Crystal  Symmetry  Case  Functional  Mean atomic volume [Å^3/atom]  experimental value
tetragonal InLa2Ni2  P4/mbm  +3.6% biaxial strain parallel to (100)  DFT-PBEsol  22.2  -
monoclinic InNbO8P2  C2/m  pressurized to 3 GPa  DFT-r2SCAN  14.1  -
zinc-blende HgTe  -  -  DFT-PBEsol  34.5  volume = 34.01 Å³/atom (diffraction)
monoclinic ordered Cd0.25Hg0.75Sn0.5Si0.5P2  C2  -  DFT-r2SCAN  23.4  -
trigonal H2O3Zn2  P-3m1  -  r²SCAN+rVV10  8.5  -
BaCo3Cu2  P6/mmm  -  DFT-r2SCAN  16.0  -
cubic La3RuSn  Pm-3m  pressurized to 2 GPa  HSE12s  30.9  -
hexagonal EuHg2  P6/mmm  -  MACE-MPA-0 (machine-learned potential)  28.0  volume = 26.42 Å³/atom (diffraction)
orthorhombic AuCuLa2  Pmc21  -  DFT-HSE06  26.9  -
tetragonal HfRh5Y4  P4/mmm  -  DFT-PBEsol  18.8  -
BaCu2O2  I41/amd  -  PET-OMAD-S (machine-learned potential)  16.1  volume = 16.48 Å³/atom (diffraction)
InSb  Cmcm  -1% biaxial strain in the (010) plane  DFT-PBEsol  26.7  unstrained InSb (F-43m): volume = 34.12 Å³/atom (diffraction)
cubic AlIr2Ti  Fm-3m  -  DFT-PBEsol  14.1  -
tetragonal AlNaSi  P4/nmm  +2% biaxial strain parallel to (001)  DFT-PBEsol  21.0  unstrained AlNaSi (P4/nmm): volume = 21.03 Å³/atom (diffraction)
monoclinic HfIn2Ru8Sc5  P2/m  -  DFT-PBEsol  16.0  -
orthorhombic NiRu7Si6V2  Fmm2  -  MACE-MPA-0 (machine-learned potential)  12.7  -
orthorhombic ordered Ba2.5Sr0.5Ti2O7  Amm2  -  rigid-ion Morse (force field)  14.1  -
Hf2Ni4ZnGa  P-3m1  +0.8% uniaxial strain along [1-100]  DFT-r2SCAN  14.1  -
triclinic ordered Cd0.5Hg0.5Te0.75S0.25  P1  -  DFT-r2SCAN  32.8  -
orthorhombic Ag6Hf3TiZr2  Cmm2  -  PET-MAD-S 1.6 (machine-learned potential)  19.2  -
orthorhombic Hf2N2Se  Immm  -  DFT-r2SCAN  17.3  -
monoclinic PdTe4V  Cm  -  r²SCAN+rVV10  25.8  -
hexagonal AsBiK4Na2  P-6m2  -  PET-MAD-S 1.6 (machine-learned potential)  35.9  -
tetragonal AgCuGeHgTe4  I-4  ε_[110] = +0.8%, uniaxial  DFT-r2SCAN  30.5  -